Computed values

compound & symmetry & system & functional & remark & result & experimental value \\
\hline
Fe$_{2}$C (diiron carbide) & No. 58 & spins alternating (001) planes & GGA-PBEsol & - & volume 9.0 Å³ per atom & - \\
TiSn$_{2}$SiO$_{8}$ & No. 156 & at 3 GPa & GGA-PBEsol & - & lattice constant a 5.813 Å; lattice constant c 9.687 Å; density 2.585 g/cm³; mean distance to the nearest neighbour 1.722 Å; shortest distance from Ti to its first shell of neighbours 1.760 Å; longest distance from Ti to its first shell of neighbours 1.788 Å & - \\
eta-AuSn$_{4}$ & No. 68 & +1.5% biaxial strain in the (010) plane & GGA-PBEsol & - & calculated band gap 0.00 eV & - \\
HfSi$_{3}$O$_{8}$ & No. 25 & - & HSE & - & calculated band gap 5.23 eV & - \\
Hf2Ti2VN5 & Imm2 & - & revTPSS & - & density of states within about 0.2 eV of the Fermi level 0.456 states/eV per atom; spin polarisation near the Fermi level 13.12 % & - \\
Al$_{2}$S$_{2}$Te & No. 109 & - & LDA & doubtful & electron effective mass 0.67 electron masses & - \\
InGaO$_{3}$ & No. 148 & - & PET-OMAD-S+D3(BJ) (machine-learned potential) & - & volume 11.0 Å³ per atom & InGaO3 (P63/mmc): volume 11.42 Å³/atom (diffraction) \\
Ga$_{6}$TeSe$_{2}$S$_{3}$ & - & 2D sheet & GGA-PBEsol & - & electron effective mass 0.19 electron masses & - \\
Ba$_{2}$FeNbO$_{6}$ (barium iron niobate) & No. 123 & P4/mmm order with 67% unlike pairs & TPSS & - & magnetic moment 0.43 μB per atom & - \\
Li$_{2}$IrO$_{3}$ (lithium iridate) & No. 12 & +3% uniaxial strain along [001] & vdW-DF-cx & - & magnetic moment 0.17 μB per atom & - \\
Ba$_{2}$AlTaO$_{6}$ (barium aluminum tantalate) & No. 225 & - & GGA-PBE & - & bulk modulus 163 GPa & - \\
SnS$_{2}$ (tin disulfide) & - & 2D sheet & GGA-PBE & - & electron affinity 5.26 eV & - \\